First-principles data

| crystal | space group | system | theory | remark | top zone-centre optical mode [1/cm] | measured |
|---|---|---|---|---|---|---|
| orthorhombic antimony orthophosphate (SbPO4) | Cmcm, no. 63 | - | r²SCAN+D3(BJ) | without LO-TO splitting | 1065 | SbPO4 (monoclinic layered, P21/m): highest zone-centre phonon = 1053 cm⁻¹ (powder, 300 K, Raman scattering) |
| ThCdNAs | R-3m | -1.5% uniaxial strain along [11-20] | r2SCAN | without LO-TO splitting | 532 | - |
| CsRbH2S2 | Pm | +1.5% biaxial strain in the (100) plane | PET-OMat-S (machine-learned potential) | without LO-TO splitting | 2601 | - |
| AuGeAs2 | C2/m | - | PET-OMat-S (machine-learned potential) | without LO-TO splitting | 227 | - |
| CuIn | P63/mmc | -1.5% uniaxial strain along [1-100] | LDA | doubtful: the k-mesh, or the interpolation on it, may be too coarse; without LO-TO splitting | 261 | - |
| tetragonal NbMo5 | P4/mmm, no. 123 | - | PBEsol | without LO-TO splitting | 265 | - |
| Ba2AuAs | R3m | - | PET-OMat-S (machine-learned potential) | without LO-TO splitting | 129 | - |
| tetragonal Zn4GeSe5 | I4, no. 79 | - | PBEsol | without LO-TO splitting | 198 | - |